{"compound": "ordered GeZr0.5Hf0.5O3", "space_group": "Pmm2", "system": "pressurized to 3 GPa", "method": "PET-MAD-S 1.6 (machine-learned potential)", "cell volume per atom [Å³/atom]": 13.6}
{"compound": "MgZn2O3", "space_group": "P3m1", "system": "+1.5% biaxial strain in the (0001) plane", "method": "rigid-ion Morse (force field)", "cell volume per atom [Å³/atom]": 12.0}
{"compound": "calcite (calcium carbonate)", "method": "WC", "cell volume per atom [Å³/atom]": 12.2, "experiment": "volume 12.26 Å³/atom (diffraction)"}
{"compound": "ZrSi5N8", "space_group": "R-3m", "method": "GFN1-xTB (tight binding)", "cell volume per atom [Å³/atom]": 9.5}
{"compound": "rock-salt rubidium fluoride", "method": "SevenNet-0 (machine-learned potential)", "cell volume per atom [Å³/atom]": 23.5, "experiment": "volume 22.43 Å³/atom (diffraction)"}
{"compound": "Ag3Cu3Sn2", "space_group": "Pmm2", "system": "-1% (001) biaxial strain", "method": "DFT-LDA", "cell volume per atom [Å³/atom]": 15.5}
{"compound": "Mo2S3Se", "space_group": "P3m1", "method": "GFN1-xTB (tight binding)", "remark": "doubtful: it relaxed to a cell whose proportions differ from the given one's by over 8%", "cell volume per atom [Å³/atom]": 18.5}
{"compound": "calcium carbodiimide", "space_group": "R-3m", "method": "GGA-PBE", "cell volume per atom [Å³/atom]": 14.9, "experiment": "volume 14.54 Å³/atom (diffraction)"}